DFT results

TASK gives a (0001) slab of Pt-Au compound Pt3Au2 (space group R-3m) (11.6 Å film) a theoretical energy gap of 0.00 eV.

r2SCAN meta-GGA gives the Ca-Ga compound CaGa4 (space group I4/mmm) a theoretical energy gap of 0.00 eV.

HSE06 hybrid DFT gives the (0001) surface of CrRh2 (space group P63/mmc) (12.7 Å film) (remark: doubtful: it includes the strain energy of another functional's geometry) a surface formation energy of 1.37 J/m².

r2SCAN meta-GGA predicts that elpasolite K2NaCrF6 has an average volume per atom of 14.0 Å^3/atom. Experimentally, K2NaCrF6 (Fm-3m) has a volume of 14.17 Å³/atom (293 K, diffraction).

mTASK predicts that Ga substituting for Al in W3Mo3Al2 (space group R32) (1 in 8) has an electronic DOS in a window of about ±0.4 eV centered on the Fermi energy of 0.357 states/eV per atom.

SCAN+rVV10 gives a (0 1 0) slab of zinc selenide (ZnSe) (space group Pmmn) (12.3 Å film) an E_vac − E_VBM of 5.85 eV. In the lab, ZnSe (phase not stated) shows an ionisation energy of 6.82 eV (photothreshold).

mTASK gives the (101) surface of Na2PdH4 (space group I4/mmm) (12.3 Å film) an E_vac − E_VBM of 4.82 eV.

SevenNet-l3i5 (machine-learned potential) gives the P_O defect (2-fold site) in Al5N3O3 (space group Pmm2) (1 in 12) an energy of substitution of 6.01 eV.

r2SCAN meta-GGA predicts that the Rh-Zn-Al compound RhZn2Al6 (space group P31m) has a lattice constant a of 7.112 Å and a c-axis length of 3.135 Å.

SevenNet-0 (machine-learned potential) gives Ba3SrCa2O6 (space group P-62m) an isotropic aggregate VS of 2.407 km/s and a θD from elastic constants of 303.8 K.

r2SCAN+D3(BJ) gives TiP2S6 (space group R3) an enthalpy of formation of -0.76 eV atom⁻¹.

r2SCAN+SOC gives hafnium zirconium nitride (Hf3Zr4N7) (space group C2/m) an electronic DOS in a window of about ±0.4 eV centered on the Fermi energy of 0.313 states/eV per atom.

SG4 gives the Al_Ir^{0} defect (11-fold site) in Ir-Al compound Ir3Al4 (space group R-3m) (28-atom cell) an electronic DOS in a window of about ±0.4 eV centered on the Fermi energy of 0.293 states/eV per atom.

HSE06 hybrid DFT predicts that elpasolite-type K2LiFeF6 has a theoretical widest band gap in the vicinity of the Fermi level of 5.149 eV, a theoretical HOMO-LUMO gap of 5.149 eV and a largest on-site spin moment of 4.259 Bohr magnetons.

TM predicts that the V_Co^{0} defect in Co-Cu-Al compound CoCuAl6 (space group Pmmm) (32-atom cell, from the pure elements) (remark: doubtful: it includes the strain energy of another functional's geometry) has a defect formation enthalpy ΔHf of 1.63 eV.

DFT (PBEsol) predicts that the Te_Br defect in Ba2F2BrI (space group P4mm) (1 in 4) has an energy of substitution of 3.22 eV.